PbSnSSe in R3m, no. 160; DFT (LDA); volume: 25.7 Å³/atom
ZrSnSe4 in P-3m1, +2% biaxial strain in the (0001) plane, other dimensions held; PBE0; calculated band gap: 1.66 eV
lanthanum iron aluminum oxide (La2FeAlO6) in C2/m, no. 12; revPBE; magnetic moment: 0.50 μB per atom
SrAg2Al2 intermetallic in I4/mmm, no. 139; DFT (r2SCAN); density of states within about 0.2 eV of the Fermi energy: 0.487 states/eV per atom
Bi2O2Se in I4/mmm, no. 139, -0.8% equibiaxial strain in (001); MACE-MPA-0 (machine-learned potential); elastic strain energy: 1.412 meV atom⁻¹; mean biaxial stress (tension positive): -1.488 GPa
hafnium zirconium titanium oxide (HfZrTi2O8) in I-4, no. 82; DFT (PBEsol) (remark: doubtful: it includes the strain energy of another functional's geometry); formation enthalpy: -3.31 eV per atom
layered hexagonal AlN in P63/mmc; DFT (PBEsol) (remark: doubtful); wavenumber of the lowest-lying optical phonon at the Brillouin zone centre (negative if imaginary): 271.0 cm^-1
TaZr3C4 in P-6m2; MACE-MPA-0 (machine-learned potential); wavenumber of the lowest-lying optical phonon at the Brillouin zone centre (negative if imaginary): 117.5 cm^-1
Ga3NPSb in P3m1, no. 156; PET-MAD-S 1.6 (machine-learned potential); volume: 19.6 Å³/atom
LiNO3 in R-3c, no. 167, uniaxial strain ε = -0.5% along [11-20]; PBE0@PBE; calculated band gap: 6.03 eV
TiAl intermetallic in P-6m2, no. 187, at 12 GPa; MEAM (force field); wavenumber of the lowest-lying optical phonon at the Brillouin zone centre (negative if imaginary): 244.0 cm^-1
δ-MoN in P63mc, no. 186, (0001) in-plane biaxial strain of +2%, no out-of-plane cell relaxation; DFT (LDA) (remark: doubtful: the average over energy may be far from the value at the Fermi level itself, and can even change the other way); density of states within about 0.4 eV of the Fermi energy: 0.400 states/eV per atom
Si7Ge4Sn3 in Cm, no. 8; optB88-vdW; volume: 24.6 Å³/atom
4H-SiC; DFT (PBEsol); orientationally averaged effective hole mass (harmonic average): 0.613 m_e; vs observed: hole mass = 1 m_e (4H, density-of-states)
In3Al2BN6 in P31m, no. 157; PET-OMat-S (machine-learned potential); wavenumber of the lowest-lying optical phonon at the Brillouin zone centre (negative if imaginary): 139.7 cm^-1
Sr3GaPO7 in P63mc, no. 186; DFT (PBE) (remark: doubtful); orientationally averaged effective hole mass (harmonic average): 3.210 m_e
tin sulfide (SnS2) in P42/mnm, no. 136; DFT (PBEsol); density: 4.352 g/cm^3; mean distance to the closest neighbouring atom: 2.514 Å; unit-cell parameter a: 6.079 Å; cell length c: 3.775 Å; average S-site bond length (3 nearest neighbors): 2.555 Å; vs observed: SnS2 (berndtite, P-3m1): density = 4.5 g/cm³ (synthetic)
tantalum hafnium tungsten nitride (TaHfW2N4) in Cm, no. 8; rSCAN; density of states within about 0.4 eV of the Fermi energy: 0.256 states/eV per atom
indium sulfide (InS) in R3m, no. 160, keeping the InSe lattice; PBE+D3; calculated smallest direct gap: 0.360 eV; vs observed: unstrained InS (orthorhombic, Pnnm): smallest direct gap = 2.58 eV (single crystal, 10 K, optical absorption)
B2NSb in P-6m2; rev-vdW-DF2 (remark: doubtful); cell length c: 6.292 Å
barium calcium zirconium oxide (BaCaZr2O6) in I-42m, no. 121, keeping the SrCaZr2O6 lattice; DFT (r2SCAN); calculated smallest direct gap: 4.350 eV
Th2Pd in I4/mcm; DFT (r2SCAN) (remark: without LO-TO splitting); top zone-centre optical mode: 134 cm^-1
InAl2As2Sb in Imm2, no. 44; PBE+D3(BJ) (remark: without LO-TO splitting); top zone-centre optical mode: 348 cm^-1
Ni3Cu4 intermetallic in I4/mmm, no. 139; MACE-MPA-0 (machine-learned potential); volume: 11.5 Å³/atom
half-Heusler HfNiSi; DFT (PBEsol); wavenumber of the lowest-lying optical phonon at the Brillouin zone centre (negative if imaginary): 245.6 cm^-1; birefringence Δn (n_e − n_o): 0.000
ordered MgS0.875Se0.125 in P3m1, no. 156; PET-OMat-S (machine-learned potential); volume: 23.6 Å³/atom
AlTaO4 in Pbcn, +1.6% biaxial strain in the (010) plane, other dimensions held; hybrid DFT (HSE06); calculated band gap: 4.87 eV
copper gallium scandium oxide (Cu2GaScO4) in P-3m1, no. 164; DFT (PBEsol); calculated smallest direct gap: 1.532 eV
KMgBi intermetallic in P4/nmm, no. 129; PET-OMAD-S (machine-learned potential); B_0: 20 GPa
Mg2C in Fm-3m; WC; calculated smallest direct gap: 1.475 eV
yttrium aluminum oxide (YAlO3) in R32, no. 155; SCAN; G_H: 84.15 GPa; Hill-averaged Young's modulus: 220.0 GPa; C11: 344.0 GPa; C12: 157.3 GPa; C13: 128.3 GPa
TiNbMo2 intermetallic in Imm2, no. 44, uniaxial strain ε = +1.6% along [100]; DFT (r2SCAN); longest Ti–X distance (X = first-shell neighbor): 3.239 Å; average transverse strain: -0.497 %